Calculated properties

With first-order quasi-harmonic phonons in HSE06 (with r2SCAN's k-mesh correction), we obtain for B2 IrSc a HSE06 equilibrium volume at 300 K with phonon contributions of 16.58 Å³/atom and a fraction of the positive expansion contribution compensated by NTE modes (mode Grüneisen parameter γ_i < 0) at 300 K, calculated with HSE06 of 0.00 %. Measurements on it find a volume of 16.48 Å³/atom (diffraction).
Calculations on orthorhombic MgN2Si with first-order quasi-harmonic phonons in HSE06 (with r2SCAN's k-mesh correction) yield a HSE06 equilibrium volume at 300 K with phonon contributions of 10.67 Å³/atom and a fraction of the positive expansion contribution compensated by NTE modes (mode Grüneisen parameter γ_i < 0) at 300 K, calculated with HSE06 of 2 %.